First-principles data

| Crystal | Symmetry | System | Theory | Atomic volume [Å³ per atom] | experimental value |
|---|---|---|---|---|---|
| CuHgAs | P4/nmm | under 1.5 GPa pressure | DFT-PBE | 18.6 | - |
| α-GeTe | - | biaxial ε∥ = -0.5%, (11-20) plane | DFT-PBE | 28.6 | unstrained GeTe (Fm-3m): volume 27.16 Å³/atom (diffraction) |
| rock-salt ScAs | Fm-3m | - | DFT-r2SCAN | 20.5 | volume 20.39 Å³/atom (diffraction) |
| CoMnNa2As2 | P-4m2 | biaxial ε∥ = -1.6%, (110) plane | MACE-MPA-0 (machine-learned potential) | 18.1 | - |
| W2ZnMgO8 | P2 | - | r2SCAN+rVV10 | 10.9 | - |
| ScTaO4 | Cmc21 | +3% biaxial strain in the (001) plane | SevenNet-l3i5 (machine-learned potential) | 13.7 | - |
| SnSeS | P3m1 | - | r2SCAN+D3(BJ) | 24.6 | - |
| 1T-NiTe2 | P-3m1 | - | r2SCAN+rVV10 | 22.7 | volume 22.94 Å³/atom (diffraction) |
| BiCuTe2 | R3m | - | DFT-PBEsol | 32.2 | - |
| Al3YLa2O9 | Cmmm | biaxial ε∥ = +0.8%, (001) plane | DFT-PBEsol | 10.6 | - |
| GaIn3P2As2 | Cm | +1% strain applied along the [010] axis | DFT-PBEsol | 25.5 | - |
| ordered Zr0.25Hf0.75O2 | Pmm2 | - | DFT-PBE | 21.0 | - |
| NbTaAl2O8 | C222 | under 3 GPa pressure | PET-OMAD-S+D3(BJ) (machine-learned potential) | 11.1 | - |
| MgI2 | R-3m | -2.4% biaxial strain in the (0001) plane | vdW-DF | 35.6 | unstrained MgI2 (P-3m1): volume 34.18 Å³/atom (150 K, diffraction) |
| hexagonal WO3 | P6/mmm | - | DFT-PBEsol | 15.0 | volume 14.99 Å³/atom (diffraction) |
| B20 MnSi | - | - | MACE-MPA-0 (machine-learned potential) | 11.8 | volume 11.84 Å³/atom (diffraction) |